Computed values

crystal	symmetry	measured	method	result
CrB-type YSi	-	a = 4.251, b = 10.526, c = 3.826 Å (on the paper's own axes)	BEEF-vdW	lattice constant a 4.276 Å; lattice constant b 10.539 Å; lattice constant c 3.830 Å
Ni₃P	I4̄	volume = 10.98 Å³/atom (diffraction)	r²SCAN+rVV10	volume 10.5 Å³ per atom